First-principles data

Formula, Symmetry, Functional, Remark, Volume per atom [Å³ per atom], expt.
MgZnBr₄, No. 10, PBE+D3(BJ), -, 26, -
AuAg₃, No. 194, PET-MAD-S 1.6 (machine-learned potential), -, 18, -
Ta₆SnPb, No. 200, GGA-PBEsol, -, 18, -
PtNiGe2, Pmc21, PET-OMat-S (machine-learned potential), -, 15, -
defect chalcopyrite CdIn2Te4, I-4, GGA-PBE, -, 37, volume = 34.10 Å³/atom (diffraction)
In₄Te₂SeS, No. 8, PET-MAD-S 1.6+D3(BJ) (machine-learned potential), -, 31, -
Hf4Se3S5, Cm, SevenNet-0+D3(BJ) (machine-learned potential), -, 22, -
HfZr₂TiO₈, No. 82, PET-OMAD-S (machine-learned potential), -, 11, -
double perovskite Cs₂AgInF₆, No. 225, PET-MAD-S 1.6 (machine-learned potential), -, 19, -
MgSnN₂, No. 160, DFT-LDA, -, 14, -
Cu₂MnSnS₄, No. 42, GGA-PBE, -, 21, -
SnGe, P21/m, PET-OMAD-S (machine-learned potential), -, 28, -
wurtzite InN, P63mc, GGA-PBE, -, 16, volume = 15.39 Å³/atom (diffraction)
tetragonal Cu₂CdGeSe₄, -, PET-MAD-S 1.6 (machine-learned potential), -, 23, -
Si-III, -, GGA-PBE, -, 19, volume = 18.26 Å³/atom (diffraction)
MgCd₂O₃, No. 156, GGA-PBE, -, 15, -
FeSe, No. 129, rev-vdW-DF2, doubtful, 18, "volume = 19.68 Å³/atom (293 K, diffraction)"
Li₃NbS₄, No. 215, TPSS, -, 29, -
Re, P63/mmc, WC, -, 15, -
HfMoC, No. 156, MACE-MPA-0 (machine-learned potential), -, 14, -
Fe₂PtPd, No. 47, GGA-PBEsol, -, 13, -
RuCoSi₂, No. 4, GGA-PBEsol, -, 12, -
Sr4Zr3TiO12, Im-3m, SevenNet-0+D3(BJ) (machine-learned potential), -, 14, -
W, Im-3m, EAM (force field), -, 16, volume = 15.85 Å³/atom (diffraction)
CuPt-ordered InGaAs₂, No. 160, GGA-PBEsol, -, 26, -
HfZrO4, I-4m2, PET-OMAD-S (machine-learned potential), -, 14, -
Hf₂Au, No. 139, SevenNet-l3i5 (machine-learned potential), -, 21, volume = 20.19 Å³/atom (diffraction)
LiBiO₃, No. 167, MACE-MPA-0+D3(BJ) (machine-learned potential), -, 12, -
Al₂TeSe, No. 187, DFT-LDA, -, 27, -
YNbSe₄, No. 10, PBE+D3(BJ), -, 24, -
Cs₂SnI₃Cl₃, No. 42, PET-OMat-S (machine-learned potential), -, 43, -
TaNb₃AsP₃, No. 8, GGA-PBEsol, -, 16, -